Simulation summary

With PBEsol, we obtain for TiTa2NbCo8 in R3m (-1.6% uniaxial strain along [0001]) a volume per atom of 12.0 Å3/atom.
Calculations on trigonal InB$_{3}$N$_{3}$As in P3m1 with GFN1-xTB (tight binding) yield a volume per atom of 13.0 Å3/atom.
In the lab, HfCo2 (Fd-3m) shows a volume of 13.68 Å³/atom (diffraction). Calculations on cubic HfCo$_{2}$ in Fd$\bar{3}$m with LDA yield a volume per atom of 12.5 Å3/atom.
Calculations on tetragonal gallium antimonide in P4/mmm with PBEsol yield a volume per atom of 23.0 Å3/atom.
With PBEsol, we obtain for Hf4Ni7Ge6 in Im-3m (+3% biaxial strain in the (001) plane) a volume per atom of 14.4 Å3/atom.
With MACE-MPA-0 (machine-learned potential), we obtain for hexagonal Mg$_{4}$Ga$_{2}$O$_{7}$ in P6$_{3}$/mmc a volume per atom of 11.7 Å3/atom.
Calculations on rhombohedral ordered PbHgS$_{1.5}$Se$_{0.5}$ in R3m with MACE-MPA-0 (machine-learned potential) yield a volume per atom of 32.7 Å3/atom.
As measured, Si3N4 (P63/m) has a volume of 10.39 Å³/atom (200 K, diffraction). With GFN1-xTB (tight binding), we obtain for beta-silicon nitride a volume per atom of 11.3 Å3/atom.
Experimentally, unstrained TiH2 (I4/mmm) has a volume of 7.25 Å³/atom (diffraction). Calculations on epsilon-titanium hydride (ε$_{biax}$ = -0.5% in the (110) plane) with PET-OMat-S (machine-learned potential) yield a volume per atom of 7.2 Å3/atom.
With r2SCAN, we obtain for MgTaNbO6 in P-421m (-0.8% uniaxial strain along [001]) a volume per atom of 11.4 Å3/atom.
Calculations on tetragonal ordered MgSn$_{0.5}$Si$_{0.5}$N$_{2}$ in I$\bar{4}$ with rev-vdW-DF2 yield a volume per atom of 12.4 Å3/atom.
As measured, unstrained WO3 (P21/c) has a volume of 13.22 Å³/atom (diffraction). Calculations on gamma-tungsten trioxide (ε$_{biax}$ = +1.6% in the (001) plane) with PBE yield a volume per atom of 14.1 Å3/atom.